Simulation summary

We ran DFT-LDA on KO [P63/mmc] and found that its average volume per atom is 16.2 Å³ per atom. In experiments on KO (Cmce), the volume is 19.10 Å³/atom (diffraction).

When Ge3Si6C [Cm] ([001] axis strained uniaxially by +3%) is calculated with HISS, the average volume per atom is 18.9 Å³ per atom.